Calculated properties

Measurements on HfO2 (phase not stated) find a band gap of 5.8 eV. At the HSE06@PBE level, cubic HfO2 in Fm-3m shows a computed band gap of 5.64 eV.

At the PBEsol level, HgCd2S2Se in Imm2, no. 44 (remark: doubtful: the gap is so narrow that the bands may be inverted) shows an electron effective mass of 0.03 electron masses.

When unstrained MgO (rock-salt, Fm-3m) is measured, the band gap is 8.0 eV (approximate value). At the GW (G0W0@PBE) level, B4 MgO (+1.6% strain applied along the [0001] axis) shows a computed band gap of 5.71 eV.

Experimentally, Cd0.2Zn0.8Se (alloy, zincblende, F-43m) has a band gap of 2.37 eV (film, 300 K, spectroscopic ellipsometry). According to PBE+D3, Zn4CdSe5 in I-4m2, no. 119 (uniaxial [110] strain of +1.6%, laterally clamped) has a computed smallest direct gap of 0.865 eV.

According to RPBE, SnSiC2 in P3m1, no. 156 (-2.4% (0001) biaxial strain) has a hole mass (harmonic mean over directions) of 0.489 m_e.

According to PBE, Sn5Si7 in P3m1, no. 156 (constrained to the Ge5Si7 lattice) has a density of states within about 0.4 eV of the Fermi level of 0.157 states/eV per atom.

According to r2SCAN+rVV10, Ti3HfSi4 in Pm, no. 6 (Pm-ordered, unlike-pair fraction 30%) (remark: doubtful: it includes the strain energy of another functional's geometry) has a formation energy of -0.82 eV per atom.

At the SevenNet-0 (machine-learned potential) level, ZrTi2CN2 in I4/mmm, no. 139 (-3% (110) biaxial strain) shows an energy relative to the unstrained cell of 43.34 meV/atom and a mean in-plane stress, positive in tension of -22.62 GPa.

At the PBEsol level, Ta2O5 in Cmmm, no. 65 (remark: doubtful) shows an electron effective mass of 0.39 electron masses.

According to PBE, Al2LuLaO6 in I-42m, no. 121 has a formation energy of -3.21 eV per atom.

At the SevenNet-0 (machine-learned potential) level, NbNCl in Pmn21, no. 31 (remark: without LO-TO splitting) shows a highest zone-center phonon of 556 cm⁻¹.

According to PBEsol, GeC3O8 in C2 (+4.5% biaxial strain in the (001) plane, other dimensions held) has a hole mass (harmonic mean over directions) of 2.117 m_e, an energy relative to the unstrained cell of 19.52 meV/atom and a mean in-plane stress, positive in tension of 7.606 GPa.

At the PBE level, Ni16Nb6Si7 G phase shows a magnetic moment of 0.00 μB per atom.

At the PBE level, InAl in P4/mmm, no. 123 (uniaxial [001] strain of +4.5%, laterally clamped) shows a mean distance to the nearest neighbour of 3.195 Å, a shortest distance from Al to its first shell of neighbours of 3.195 Å and a longest distance from Al to its first shell of neighbours of 3.217 Å.

At the GFN1-xTB (tight binding) level, Mo2S3Se in P3m1, no. 156 (remark: doubtful: it relaxed to a cell whose proportions differ from the given one's by over 8%) shows a volume of 18.5 Å³ per atom.

At the HSE06+D3(BJ) level, Hg2Cd4SSe5 in P3m1, no. 156 (+1% strain applied along the [0001] axis) shows a computed smallest direct gap of 0.766 eV.